Calculated properties

1. boehmite (AlO(OH)) (Cmc21, no. 36): HSE06 calculated minimum direct energy gap 7.27 eV
2. rhombohedral Al2Cr2S5 (R-3m, no. 166): r2SCAN magnetic moment 0.00 Bohr magnetons per atom
3. Th3HfO8 (Cmmm): r2SCAN mass density 10.15 g/cm^3, formation energy with respect to competing phases 102 meV/atom, cohesive energy 7.90 eV per atom
4. orthorhombic CaZrF6 (Pmn21, no. 31): r²SCAN+rVV10 calculated minimum direct energy gap 6.77 eV
5. WF3 (C2/m): HSE06+D3 magnetic moment 0.00 Bohr magnetons per atom
6. LiMnF3 (P1): r2SCAN volume 11.2 Å^3/atom
7. Hf2IrGe (Pmmn): PBE volume 18.6 Å^3/atom
8. cubic Cs2MgHgF6 (Fm-3m, no. 225): DD-RSH-CAM with spin-orbit coupling offset of the lowest direct gap above the band gap calculated with DD-RSH-CAM 0.00 eV
9. orthorhombic ScTi4Si3 (Cmcm, no. 63): PBE magnetic moment 0.00 Bohr magnetons per atom
10. tetragonal LaPd2P2 (I4/mmm, no. 139): PBEsol formation enthalpy -1.08 eV per atom
11. triclinic Li11Co6O18 (P1, no. 1): r²SCAN+U (remark: the magnetic order is undecided) site magnetic moment (max.) 1.32 Bohr magnetons, saturation magnetization 0.12 T, magnetic energy difference ΔE = E_other − EFM (lowest-energy other order) -6 meV per magnetic atom
12. tetragonal MgSe (P42/mnm, no. 136): r2SCAN volume 27.4 Å^3/atom
13. HfOsSi (P-62m): r2SCAN mass density 14.08 g/cm^3, formation energy with respect to competing phases 18 meV/atom, cohesive energy 7.27 eV per atom, density of states at the Fermi level 0.40 per eV per atom
14. Fe5Ir3 (Im-3m): r2SCAN volume 13.2 Å^3/atom
15. rhombohedral KNaCuAu3 (R3m, no. 160): r2SCAN formation enthalpy -0.24 eV per atom
16. orthorhombic Ce2Rh3Ge5 (Ibam, no. 72): r2SCAN mass density 8.59 g/cm^3, formation energy with respect to competing phases -20 meV/atom, cohesive energy 5.23 eV per atom, density of states at the Fermi level 0.72 per eV per atom
17. monoclinic NiCr2Se4 (C2/m, no. 12): r²SCAN+rVV10 calculated minimum direct energy gap 0.34 eV
18. orthorhombic Ca2Pb (Pnma, no. 62): PBE volume 33.1 Å^3/atom
19. tetragonal K2HgSe2 (I4/mmm, no. 139): r²SCAN+rVV10 volume 36.7 Å^3/atom
20. FeAsSe (P21/c): PBEsol calculated band gap Eg 0.54 eV [experimental value: band gap 0.6 eV (Arrhenius slope of resistivity)]
21. tetragonal LuCoZnGa4 (P4/mmm, no. 123): r2SCAN calculated band gap Eg 0.00 eV
22. Li2MnCrO4 (C2/c): r²SCAN+U magnetic moment 0.00 Bohr magnetons per atom
23. CsCl-type LuPd, element: H: r2SCAN mean hydrogen binding energy in the H-filled host 0.21 eV
24. K2MnF4 (I4/mmm): r²SCAN+U+rVV10 site magnetic moment (max.) 4.20 Bohr magnetons, saturation magnetization 0.00 T, magnetic energy difference ΔE = E_other − EFM (lowest-energy other order) -27 meV per magnetic atom [experimental value: ordered moment 4.54 μB (K2NiF4 type, single crystal, for Mn, 4.2 K, neutron scattering)]
25. orthorhombic CmPS (Pnma, no. 62): r²SCAN+rVV10 formation enthalpy -1.71 eV per atom
26. orthorhombic YAlGeO5 (Pbam, no. 55): r2SCAN formation enthalpy -3.00 eV per atom
27. klebelsbergite (Sb4O4(SO4)(OH)2): HSE06 calculated band gap Eg 4.59 eV
28. Fe2SbF9 (C2): PBE formation enthalpy -2.18 eV per atom
29. monoclinic Ca2GdRuO6 (C2/m, no. 12): r2SCAN magnetic moment 0.00 Bohr magnetons per atom
30. trigonal Gd8Fe8Br3 (P3m1, no. 156): r²SCAN+rVV10 (remark: the magnetic order is undecided) site magnetic moment (max.) 7.30 Bohr magnetons, saturation magnetization 0.00 T, abs((N_↑ − N_↓)/(N_↑ + N_↓)) at EF 0.0 %, magnetic energy difference ΔE = E_other − EFM (lowest-energy other order) -108 meV per magnetic atom
31. Mg2MnWO6 (R3): HSE06 calculated minimum direct energy gap 3.43 eV, mass density 5.86 g/cm^3
32. orthorhombic Rb7V2F11 (Cmmm, no. 65): r²SCAN+U site magnetic moment (max.) 2.21 Bohr magnetons, saturation magnetization 0.00 T, magnetic energy difference ΔE = E_other − EFM (lowest-energy other order) -49 meV per magnetic atom